First-principles data

Li2GeO3 (Cmc21); r²SCAN; lattice thermal conductivity κ_a at 300 K from r2SCAN BTE calculations 9.83 W/m-K; lattice thermal conductivity along the b axis at 300 K (BTE, r2SCAN) 12.01 W/m-K; c-axis phonon thermal conductivity κ_ph at T = 300 K (Boltzmann transport equation, r²SCAN meta-GGA) 17.14 W/m-K; phonon MFP at 50% of cumulative κ_L at 300 K from the Boltzmann transport equation with r2SCAN 49.8 nm; directionally averaged lattice thermal conductivity κ_l at 300 K for a monoisotopic composition (Peierls–Boltzmann equation, r2SCAN) 13.33 W/m-K; four-phonon scattering rate of heat-carrying phonons normalized to their total rate at 300 K (Boltzmann equation, r2SCAN functional) 6.1 %
V8O (P42/mnm, #136); r²SCAN (remark: without scattering by electrons; metallic, and in good metals electrons carry most of the heat; the lattice part leaves out scattering by electrons, so may be too high); lattice thermal conductivity κ_a at 300 K from r2SCAN BTE calculations 29.22 W/m-K; lattice thermal conductivity along the b axis at 300 K (BTE, r2SCAN) 29.22 W/m-K; c-axis phonon thermal conductivity κ_ph at T = 300 K (Boltzmann transport equation, r²SCAN meta-GGA) 57.61 W/m-K; directionally averaged lattice thermal conductivity κ_l at 300 K for a monoisotopic composition (Peierls–Boltzmann equation, r2SCAN) 38.70 W/m-K; largest eigenvalue of κ_lat (r2SCAN, phonon BTE, T = 300 K) 57.61 W/m-K
AlInTi4N2 (P-3m1, #164); r²SCAN+rVV10 (remark: without scattering by electrons; metallic, and in good metals electrons carry most of the heat; the lattice part leaves out scattering by electrons, so may be too high); lattice thermal conductivity κ_a at 300 K from r2SCAN BTE calculations 29.41 W/m-K; lattice thermal conductivity along the b axis at 300 K (BTE, r2SCAN) 29.41 W/m-K; c-axis phonon thermal conductivity κ_ph at T = 300 K (Boltzmann transport equation, r²SCAN meta-GGA) 6.10 W/m-K; directionally averaged lattice thermal conductivity κ_l at 300 K for a monoisotopic composition (Peierls–Boltzmann equation, r2SCAN) 22.92 W/m-K; largest eigenvalue of κ_lat (r2SCAN, phonon BTE, T = 300 K) 29.41 W/m-K
SbSiTe3 (R-3, #148); r²SCAN+rVV10; lattice thermal conductivity κ_a at 300 K from r2SCAN BTE calculations 2.64 W/m-K; lattice thermal conductivity along the b axis at 300 K (BTE, r2SCAN) 2.64 W/m-K; c-axis phonon thermal conductivity κ_ph at T = 300 K (Boltzmann transport equation, r²SCAN meta-GGA) 0.74 W/m-K; phonon MFP at 50% of cumulative κ_L at 300 K from the Boltzmann transport equation with r2SCAN 34.1 nm; directionally averaged lattice thermal conductivity κ_l at 300 K for a monoisotopic composition (Peierls–Boltzmann equation, r2SCAN) 2.02 W/m-K; four-phonon scattering rate of heat-carrying phonons normalized to their total rate at 300 K (Boltzmann equation, r2SCAN functional) 7.3 % [experiment: thermal conductivity 1 W/(m K) (polycrystal, 310 K, less the electrons' part)]
Mg3Cs2Te4 (Ibam, #72); r²SCAN+rVV10; lattice thermal conductivity κ_a at 300 K from r2SCAN BTE calculations 0.91 W/m-K; lattice thermal conductivity along the b axis at 300 K (BTE, r2SCAN) 0.84 W/m-K; c-axis phonon thermal conductivity κ_ph at T = 300 K (Boltzmann transport equation, r²SCAN meta-GGA) 0.64 W/m-K; phonon MFP at 50% of cumulative κ_L at 300 K from the Boltzmann transport equation with r2SCAN 11.6 nm; directionally averaged lattice thermal conductivity κ_l at 300 K for a monoisotopic composition (Peierls–Boltzmann equation, r2SCAN) 0.81 W/m-K; four-phonon scattering rate of heat-carrying phonons normalized to their total rate at 300 K (Boltzmann equation, r2SCAN functional) 15.7 %
SnCdSrSe4 (Ama2, #40); r²SCAN+rVV10; lattice thermal conductivity κ_a at 300 K from r2SCAN BTE calculations 0.93 W/m-K; lattice thermal conductivity along the b axis at 300 K (BTE, r2SCAN) 0.83 W/m-K; c-axis phonon thermal conductivity κ_ph at T = 300 K (Boltzmann transport equation, r²SCAN meta-GGA) 1.25 W/m-K; phonon MFP at 50% of cumulative κ_L at 300 K from the Boltzmann transport equation with r2SCAN 31.7 nm; directionally averaged lattice thermal conductivity κ_l at 300 K for a monoisotopic composition (Peierls–Boltzmann equation, r2SCAN) 1.01 W/m-K; four-phonon scattering rate of heat-carrying phonons normalized to their total rate at 300 K (Boltzmann equation, r2SCAN functional) 10.0 %
AlSe (R3m, #160); r²SCAN+rVV10; lattice thermal conductivity κ_a at 300 K from r2SCAN BTE calculations 35.03 W/m-K; lattice thermal conductivity along the b axis at 300 K (BTE, r2SCAN) 35.03 W/m-K; c-axis phonon thermal conductivity κ_ph at T = 300 K (Boltzmann transport equation, r²SCAN meta-GGA) 1.92 W/m-K; phonon MFP at 50% of cumulative κ_L at 300 K from the Boltzmann transport equation with r2SCAN 97.1 nm; directionally averaged lattice thermal conductivity κ_l at 300 K for a monoisotopic composition (Peierls–Boltzmann equation, r2SCAN) 27.33 W/m-K; four-phonon scattering rate of heat-carrying phonons normalized to their total rate at 300 K (Boltzmann equation, r2SCAN functional) 10.1 %
γ-GaSe (R3m); r²SCAN+D4; lattice thermal conductivity κ_a at 300 K from r2SCAN BTE calculations 26.63 W/m-K; lattice thermal conductivity along the b axis at 300 K (BTE, r2SCAN) 26.63 W/m-K; c-axis phonon thermal conductivity κ_ph at T = 300 K (Boltzmann transport equation, r²SCAN meta-GGA) 1.77 W/m-K; four-phonon scattering rate of heat-carrying phonons normalized to their total rate at 300 K (Boltzmann equation, r2SCAN functional) 9.4 %; phonon MFP at 50% of cumulative κ_L at 300 K from the Boltzmann transport equation with r2SCAN 120.3 nm; directionally averaged lattice thermal conductivity κ_l at 300 K for a monoisotopic composition (Peierls–Boltzmann equation, r2SCAN) 19.29 W/m-K [experiment: GaSe (P-6m2): thermal conductivity 16.2 W/(m K) (single crystal, in the basal plane, 300 K, read from curves of Guseinov & Rasulov 1966), thermal conductivity 2 W/(m K) (single crystal, along c, 300 K, read from curves of Guseinov & Rasulov 1966)]